Calculations on GaCl₂I (space group C2/m, monoclinic) (at 3 GPa) with HSE06+D3 (remark: without LO-TO splitting) yield a top zone-centre optical mode of 426 1/cm.

Calculations on BaPdAgCd (space group R3m) (on the lattice of BaPdAgIn) with HISS+SOC yield a calculated band-gap energy of 0.00 eV.

Calculations on AuBO2 (space group C2/m) (on the lattice of AgBO2) with HSE06 hybrid DFT yield a calculated band-gap energy of 2.47 eV.

With PET-OMat-S (machine-learned potential), we obtain for ordered MgSe₀.₅S₀.₅ (space group P4̄m2, tetragonal) (1 + 1 superlattice) a volume per atom of 25.0 A^3/atom.

With r2SCAN+SOC, we obtain for Pt2Si (space group I4/mmm) (-1% uniaxial strain along [001]) a near-Fermi-level density of states (DOS, window half-width ≈ 0.2 eV) of 0.273 states/eV per atom, an average v_F of 9.085 10⁵ m/s, an energy relative to the unstrained structure of 1.017 meV/atom and a uniaxial stress (tension positive) of -1.709 GPa.

With DFT (PBEsol), we obtain for BaPdSnSi2 (space group I4mm) (+4.5% shear strain between [001] and [110]) a lowest optical phonon frequency at Γ (imaginary shown as negative) of 83.89 1/cm.

Calculations on CdRhNiPb (space group F4̄3m, cubic) with rMS-RPBEl yield a formation energy of 0.12 eV per atom.

With r2SCAN meta-GGA, we obtain for MgCu₂ZnGa₂ (space group P3̄m1, trigonal) a near-Fermi-level density of states (DOS, window half-width ≈ 0.2 eV) of 0.253 states/eV per atom, a directionally averaged bare plasma frequency of 7.958 eV, an intraband plasma energy for polarisation parallel to the basal plane of 7.815 eV, a Drude ħω_p (c-axis component) of 8.237 eV, a directionally averaged resistivity–mean free path product of 9.424 10⁻¹⁶ Ω m² and a basal-plane ρλ of 9.714 10⁻¹⁶ Ω m².

With mBJ, we obtain for Cd₃Be₂S₄Se (space group R3m, rhombohedral) an electron band mass of 0.32 m₀.

Calculations on MoCo₃ (space group Pm3̄m, cubic) with PET-OMat-S (machine-learned potential) yield a volume per atom of 11.5 A^3/atom. Experimentally, MoCo3 (P63/mmc) has a volume of 11.69 Å³/atom (diffraction).

With r2SCAN meta-GGA, we obtain for MgAu₃In₂ (space group P3̄m1, trigonal) a volume per atom of 19.8 A^3/atom.

Calculations on Al₄PAs₂Sb (space group R3m, rhombohedral) (at 3 GPa) with r2SCAN meta-GGA yield a volume per atom of 22.9 A^3/atom.

With r2SCAN meta-GGA, we obtain for Nb₅Hf (space group C2/m, monoclinic) (-0.5% uniaxial strain along [100]) a lattice parameter a of 10.33 Å, a b lattice parameter of 3.353 Å, a cell parameter along the c axis of 6.727 Å, a ρ_calc of 9.540 g/cm³, an average nearest-neighbor distance of 2.811 Å and a shortest center-to-vertex distance in the Hf coordination polyhedron of 2.950 Å.

With AM05, we obtain for CaMgSe₂ (space group R3m, rhombohedral) a formation energy of -1.61 eV per atom.

With DFT (PBEsol), we obtain for Sr₂AsI (space group R3̄m, rhombohedral) (+3% uniaxial strain along [1-100]) an energy relative to the unstrained structure of 4.625 meV/atom and a uniaxial stress (tension positive) of 1.438 GPa.

Calculations on Cu₂B₂S₃Se (space group C2, monoclinic) with DFT (PBEsol) yield a hole effective mass m_h* harmonically averaged over directions of 0.442 m₀, an arithmetic mean of the Voigt and Reuss shear moduli of 63.24 GPa, a Hill Young's modulus E_H of 161.6 GPa, a Poisson's ratio (Voigt–Reuss–Hill average) of 0.277 and an isotropic aggregate V_P of 6.632 km/s.

Calculations on NbWAlCu (space group Pmm2, orthorhombic) with DFT (PBEsol) yield a near-Fermi-level density of states (DOS, window half-width ≈ 0.2 eV) of 0.709 states/eV per atom, an average v_F of 2.998 10⁵ m/s, a directionally averaged bare plasma frequency of 4.127 eV and a directionally averaged resistivity–mean free path product of 11.47 10⁻¹⁶ Ω m².

Calculations on InGa3P3As (space group R3m) (-1.5% biaxial strain in the (0001) plane) with MS0 yield a mean in-plane stress σ_∥ (positive = tensile) of -2.638 GPa.

Calculations on TiNbSnC (space group P3̄m1, trigonal) with r2SCAN+rVV10 yield a near-Fermi-level density of states (DOS, window half-width ≈ 0.2 eV) of 0.447 states/eV per atom.

With r2SCAN meta-GGA, we obtain for Cd₄Zn₂Se₂Te₃S (space group P1, triclinic) a hole effective mass m_h* harmonically averaged over directions of 0.289 m₀, a maximum phonon frequency at Γ (simulation cell) of 278.5 1/cm and a mixing energy relative to Cd₂ZnSeTe₂ and Cd₂ZnSeS₂ in the Cmc21 structure of 10.36 meV/atom.

Calculations on Ti₅Mn₃Ge₄ (space group C2/m, monoclinic) with r2SCAN meta-GGA (remark: doubtful) yield a volume per atom of 15.2 A^3/atom.

With PET-OMAD-S (machine-learned potential), we obtain for RuPt (space group P4/mmm, tetragonal) (+6.75% shear strain between [100] and [001]) (remark: without LO-TO splitting) a top zone-centre optical mode of 234 1/cm.

With HSE06 hybrid DFT, we obtain for KNaLiVS4 (space group I-4) a calculated smallest valence-to-conduction band gap at the same k-point of 2.413 eV.

Calculations on W₂NbCN₂ (space group Imm2, orthorhombic) with r2SCAN+SOC yield a formation energy of -0.46 eV per atom.

With DFT (PBEsol), we obtain for Rb₂RuClBr₅ (space group I4mm, tetragonal) (on the lattice of Cs2RuClBr5) an average nearest-neighbor distance of 2.714 Å and an average Rb-site bond length (12 nearest neighbors) of 3.708 Å.

With r2SCAN meta-GGA, we obtain for ScZrRuCo (space group F4̄3m, cubic) (remark: doubtful: a missing or small moment may come from starting with too little spin, or none) a ρ_calc of 7.602 g/cm³, an average nearest-neighbor distance of 2.759 Å, a lattice parameter a of 6.372 Å and an average Co-site bond length (8 nearest neighbors) of 2.759 Å.

Calculations on CaPdCuGa (space group R3m, rhombohedral) with DFT-LDA yield a calculated band-gap energy of 0.00 eV.

With DFT (PBEsol), we obtain for AgNiSn (space group P4₂/mmc, tetragonal) a volume per atom of 17.8 A^3/atom.

Calculations on Nb₃Sc₂Zn (space group P4/mmm, tetragonal) with DFT-LDA yield a formation energy of 0.09 eV per atom.

With HSE06 hybrid DFT, we obtain for Ag2AsS3 (space group Imm2) (-4.5% biaxial strain in the (100) plane, other dimensions held) (remark: doubtful: it relaxed to a cell whose proportions differ from the given one's by over 8%; without LO-TO splitting) a top zone-centre optical mode of 415 1/cm.

With WC, we obtain for FeGa2Si (space group P63/mmc) a near-Fermi-level density of states (DOS, window half-width ≈ 0.2 eV) of 0.406 states/eV per atom.

Calculations on AgAl₂O₃Br (space group Cm, monoclinic) with HSE06 hybrid DFT yield a formation energy of -2.09 eV per atom.